Computed values

Formula  Symmetry  Method  Result  experimental value
C2Cs2Pd  P-3m1  r²SCAN+D3(BJ)-ATM  C33 211.3 GPa; C44 4.37 GPa; Voigt-Reuss-Hill Poisson ratio ν_VRH 0.330  -
ordered Mg0.5Cd0.5S  P3m1  PBEsol  C33 82.12 GPa; C44 14.75 GPa  -
MoN3W2  I4/mmm  PBE  C33 585.4 GPa; C44 123.9 GPa; Voigt-Reuss-Hill Poisson ratio ν_VRH 0.285; vL (polycrystal) 6.505 km/s; transverse sound velocity vt of the polycrystalline aggregate 3.564 km/s; elastic-constant Debye temperature TD 541.8 K  -
γ-In2S3  -  PBE+D3(BJ)  C33 40.79 GPa; C44 10.40 GPa; Voigt-Reuss-Hill Poisson ratio ν_VRH 0.282  -
wurtzite AlSb  -  r2SCAN  C33 119.4 GPa; C44 25.56 GPa; Voigt-Reuss-Hill Poisson ratio ν_VRH 0.261; Vickers hardness HV from an empirical formula 4.792 GPa; vL (polycrystal) 4.846 km/s; transverse sound velocity vt of the polycrystalline aggregate 2.756 km/s  AlSb (F-43m): Poisson's ratio = 0.268 (isotropic average of measured elastic constants), Vickers hardness = 3.4 GPa, longitudinal speed of sound = 4.85 km/s (298 K), transverse speed of sound = 2.84 km/s
wurtzite OZn  -  PBE  C33 196.6 GPa; C44 36.94 GPa; Voigt-Reuss-Hill Poisson ratio ν_VRH 0.356; vL (polycrystal) 5.814 km/s; transverse sound velocity vt of the polycrystalline aggregate 2.748 km/s; elastic-constant Debye temperature TD 397.6 K  C33 = 210.9 GPa (zincite, single crystal, 298 K), C44 = 42.5 GPa (hexagonal, single crystal, 293 K), Poisson's ratio = 0.358 (single crystal), longitudinal speed of sound = 6350 m/s, transverse speed of sound = 2.84 km/s (293 K), Debye temperature = 419 K (298 K, from elastic constants, sound velocities)
N4PbSi2  I-42d  r2SCAN  C33 195.3 GPa; C44 133.3 GPa; Voigt-Reuss-Hill Poisson ratio ν_VRH 0.298; vL (polycrystal) 6.901 km/s; transverse sound velocity vt of the polycrystalline aggregate 3.700 km/s; elastic-constant Debye temperature TD 541.5 K  -
2H-S2W  P6_3/mmc  r²SCAN+rVV10  C33 50.78 GPa; C44 16.36 GPa; Voigt-Reuss-Hill Poisson ratio ν_VRH 0.216  -